DFT results

Ba4NiFeMo2O12 (space group P4/mmm) | DFT (r2SCAN) | largest local moment 3.74 μ_B | saturation magnetisation μ_0M_s 0.09 T | absolute spin polarisation at the Fermi level 100 % | min(E_non-FM) − E_FM -10 meV per magnetic atom
CuMn2AlO6 (space group Ibca) | r²SCAN+U | largest local moment 3.28 μ_B | saturation magnetisation μ_0M_s 0.72 T | min(E_non-FM) − E_FM -27 meV per magnetic atom
Ta14S29 (space group P1) | r²SCAN+rVV10 (remark: the magnetic order is undecided) | largest local moment 0.30 μ_B | saturation magnetisation μ_0M_s 0.01 T | absolute spin polarisation at the Fermi level 4 % | min(E_non-FM) − E_FM -6 meV per magnetic atom
MnCo10Al9 (space group I4/m) | DFT (r2SCAN) (remark: the magnetic order is undecided) | largest local moment 3.35 μ_B | saturation magnetisation μ_0M_s 0.00 T | absolute spin polarisation at the Fermi level 0.00 % | min(E_non-FM) − E_FM -2 meV per magnetic atom
CeNi16Si7O32 (space group P-43m) | r²SCAN+U (remark: the magnetic order is undecided) | largest local moment 1.71 μ_B | saturation magnetisation μ_0M_s 0.00 T | min(E_non-FM) − E_FM -2 meV per magnetic atom
ZrTi3C2 (space group P-3m1) | DFT (r2SCAN) (remark: the magnetic order is undecided) | largest local moment 0.05 μ_B | saturation magnetisation μ_0M_s 0.06 T | absolute spin polarisation at the Fermi level 8 %
PbBiCrO4 (space group P42/m) | DFT (r2SCAN) | largest local moment 2.42 μ_B | saturation magnetisation μ_0M_s 0.00 T | min(E_non-FM) − E_FM -5 meV per magnetic atom
Sc2V3O8 (space group P-1) | r²SCAN+U | largest local moment 1.48 μ_B | saturation magnetisation μ_0M_s 0.00 T | min(E_non-FM) − E_FM -15 meV per magnetic atom
Fe3Al3Si2 (space group Pnna) | DFT (r2SCAN) | largest local moment 1.53 μ_B | saturation magnetisation μ_0M_s 0.12 T | absolute spin polarisation at the Fermi level 59 %
vanadium diantimonide (space group I4/mcm) | DFT (r2SCAN) | largest local moment 2.15 μ_B | saturation magnetisation μ_0M_s 0.00 T | absolute spin polarisation at the Fermi level 0.00 % | min(E_non-FM) − E_FM -73 meV per magnetic atom
Mn2Co8Ir10B (space group R3m) | DFT (r2SCAN) | largest local moment 3.37 μ_B | saturation magnetisation μ_0M_s 0.00 T | absolute spin polarisation at the Fermi level 0.00 % | min(E_non-FM) − E_FM -43 meV per magnetic atom
Tm8Ni3Pt21 (space group Fm-3m) | DFT (r2SCAN) (remark: 4f moments left out; the magnetic order is undecided) | largest local moment 0.64 μ_B | saturation magnetisation μ_0M_s 0.05 T | absolute spin polarisation at the Fermi level 27 % | min(E_non-FM) − E_FM 3 meV per magnetic atom
GdTeBr (space group Pnma) | r²SCAN+rVV10 | largest local moment 7.02 μ_B | saturation magnetisation μ_0M_s 0.00 T | min(E_non-FM) − E_FM -1 meV per magnetic atom
Ni12Pd4B (space group Im-3m) | DFT (r2SCAN) | largest local moment 0.87 μ_B | saturation magnetisation μ_0M_s 0.52 T | absolute spin polarisation at the Fermi level 73 % | min(E_non-FM) − E_FM 41 meV per magnetic atom
HoCo2Ga (space group Pmma) | DFT (r2SCAN) (remark: 4f moments left out; the magnetic order is undecided) | largest local moment 1.87 μ_B | saturation magnetisation μ_0M_s 0.00 T | absolute spin polarisation at the Fermi level 0.00 % | min(E_non-FM) − E_FM -1 meV per magnetic atom
ScTaMnFeSi2 (space group Pmc21) | DFT (r2SCAN) | largest local moment 2.93 μ_B | saturation magnetisation μ_0M_s 0.62 T | absolute spin polarisation at the Fermi level 42 % | min(E_non-FM) − E_FM 13 meV per magnetic atom
CaCrO3 (space group Pnma) | r²SCAN+U | largest local moment 1.63 μ_B | saturation magnetisation μ_0M_s 0.00 T | min(E_non-FM) − E_FM -16 meV per magnetic atom [experiment: ordered moment 1.38 μB (orthorhombic GdFeO3-type perovskite, powder, for Cr, 1.8 K, zero-field muon spin rotation)]
HfTi14Sn4TcO40 (space group P-1) | DFT (r2SCAN) | largest local moment 1.69 μ_B | saturation magnetisation μ_0M_s 0.00 T | min(E_non-FM) − E_FM -4 meV per magnetic atom
Gd4Cr4SiO20 (space group I41/a) | DFT (r2SCAN) (remark: the magnetic order is undecided) | largest local moment 6.89 μ_B | saturation magnetisation μ_0M_s 0.00 T | min(E_non-FM) − E_FM -1 meV per magnetic atom
Fe3Co7 (space group Cmmm) | DFT (r2SCAN) | largest local moment 3.05 μ_B | saturation magnetisation μ_0M_s 2.28 T | absolute spin polarisation at the Fermi level 61 % | min(E_non-FM) − E_FM 61 meV per magnetic atom [experiment: Fe3Co7 (Im-3m): saturation magnetisation 1.933 T (298 K)]
Ti3Cu2ZnGa6 (space group I4/mmm) | r²SCAN+rVV10 (remark: the magnetic order is undecided) | largest local moment 0.43 μ_B | saturation magnetisation μ_0M_s 0.09 T | absolute spin polarisation at the Fermi level 2 % | min(E_non-FM) − E_FM 2 meV per magnetic atom
ThPt3Be2 (space group P6/mmm) | DFT (r2SCAN) | largest local moment 0.10 μ_B | saturation magnetisation μ_0M_s 0.03 T | absolute spin polarisation at the Fermi level 19 %
V3Fe3Si2 (space group R32) | DFT (r2SCAN) | largest local moment 1.95 μ_B | saturation magnetisation μ_0M_s 0.00 T | absolute spin polarisation at the Fermi level 0.00 % | min(E_non-FM) − E_FM -8 meV per magnetic atom
NiCr2Te3 (space group R-3c) | DFT (r2SCAN) | largest local moment 3.59 μ_B | saturation magnetisation μ_0M_s 0.53 T | absolute spin polarisation at the Fermi level 100 % | min(E_non-FM) − E_FM 45 meV per magnetic atom